DFT results

With MACE-MPA-0 (machine-learned potential), we obtain for cadmium sulfide (R-3m, no. 166) (on the lattice of MnS) a longitudinal speed of sound in a polycrystal of 5.906 km/s, a transverse speed of sound in a polycrystal of 2.582 km/s and an elastic Debye temperature of 339.2 K. In the lab, unstrained CdS (P63mc) shows a transverse speed of sound of 1.76 km/s and a Debye temperature of 215 K (from elastic constants, low-temperature limit, T = 0). In the lab, unstrained CdS (hexagonal, point group 6mm, P63mc) shows a longitudinal speed of sound of 4500 m/s (single crystal, extensional mode).

With PBE+SOC, we obtain for K2HgO2 (I4/mmm, no. 139) (+1% uniaxial strain along [110]) an energy relative to the unstrained cell of 0.382 meV/atom and a uniaxial stress, positive in tension of 0.536 GPa.

With DFT (PBEsol), we obtain for TiO2 (Pca21) (at 6 GPa) (remark: doubtful: it includes the strain energy of another functional's geometry) an enthalpy relative to the fluorite structure of -199.2 meV/atom.

Calculations on Rh2O3(II)-type indium oxide with LDA (VWN) (remark: doubtful: it includes the strain energy of another functional's geometry) yield an energy relative to the Ia-3 structure of 35.32 meV/atom.

Calculations on CdHgSe2 (P3m1, no. 156) (+2.4% uniaxial strain along [1-100]) with DFT (r2SCAN) (remark: doubtful: the gap is so narrow that the bands may be crossed or inverted) yield a computed smallest direct gap of 0.034 eV.

With DFT (PBE), we obtain for AgCuNiSn (F-43m, no. 216) (+1.5% biaxial strain in the (001) plane) a density of 9.365 g/cm³, a mean distance to the nearest neighbour of 2.719 Å, a shortest distance from Ni to its first shell of neighbours of 2.719 Å and a longest distance from Ni to its first shell of neighbours of 2.719 Å.

With HSEsol, we obtain for a nanosheet of zirconium molybdate an ionization potential of 10.02 eV.

Calculations on Mo3Ru3P2 (Pm, no. 6) (at 6 GPa) with DFT (PBEsol) yield a lattice constant a of 4.996 Å, a lattice constant b of 2.927 Å, a density of 9.890 g/cm³, a mean distance to the nearest neighbour of 2.415 Å, a shortest distance from Ru to its first shell of neighbours of 2.296 Å and a longest distance from Ru to its first shell of neighbours of 2.927 Å.

Calculations on Na6SbBi (P-6m2) (+1% uniaxial strain along [1-100]) with DFT-LDA yield a volume of 28.5 Å³/atom.

With DFT (PBE), we obtain for MoSn2 (P6222) (+1.6% biaxial strain in the (0001) plane) a computed smallest direct gap of 0.246 eV.

Calculations on CuPt-ordered GaAlAs2 (+3.6% uniaxial strain along [0001], other dimensions held) with DFT (PBEsol) yield an energy relative to the unstrained cell of 12.37 meV/atom and a uniaxial stress, positive in tension of 4.708 GPa.

Calculations on potassium bismuthide (Fm-3m, no. 225) (at 2 GPa) with HSE06+D3(BJ) yield a computed smallest direct gap of 1.233 eV.

With DFT (PBE), we obtain for TiTaAl2 (Pmmm) (at 3 GPa) a volume of 16.2 Å³/atom.

With DFT (PBE), we obtain for HgAlInO2Se2 (C2, no. 5) a formation energy of -1.04 eV/atom.

With DFT (PBE), we obtain for K2PdC2 (P-3m1, no. 164) a computed smallest direct gap of 1.429 eV. In experiments on K2PdC2 (P-3m1), the smallest direct gap is 2.55 eV (powder, diffuse reflectance).

Calculations on a nanosheet of In2TeSe (+1.5% biaxial strain in its plane) with r2SCAN+SOC (remark: without LO-TO splitting) yield a highest zone-center phonon of 206 cm-1.

With DFT (PBE), we obtain for MgZn2O3 (P3m1, no. 156) (+3% biaxial strain in the (0001) plane) a strain normal to the (0001) plane of -3.290 %.

Calculations on ZnPbBi2 (P4/mmm, no. 123) with DFT-LDA yield a density of states within about 0.2 eV of the Fermi level of 0.489 states/eV per atom and a mean Fermi velocity of 10.36 10⁵ m/s.

Calculations on NbWO4 (I-4m2, no. 119) with DFT-LDA yield a volume of 10.7 Å³/atom.

Calculations on Cd2SnGeO6 (R3, no. 146) with DFT (PBE) yield a density of 7.163 g/cm³, a mean distance to the nearest neighbour of 2.014 Å, a lattice constant a of 5.483 Å, a lattice constant c of 13.68 Å and a mean distance from the Cd site to its 3 nearest neighbours of 2.224 Å.

With DFT (PBE), we obtain for TaNbSe8 (P422, no. 89) (remark: without LO-TO splitting) a highest zone-center phonon of 253 cm-1.

With SevenNet-l3i5 (machine-learned potential), we obtain for TiNbCSi (R3m, no. 160) a volume of 13.5 Å³/atom.

Calculations on CuCo (P3m1, no. 156) with DFT (r2SCAN) (remark: doubtful: it includes the strain energy of another functional's geometry) yield a formation energy of 0.06 eV/atom.

With DFT (PBEsol), we obtain for A15 Nb3Sb (-1.6% biaxial strain in the (001) plane) an energy relative to the unstrained cell of 11.60 meV/atom and a mean in-plane stress, positive in tension of -6.282 GPa.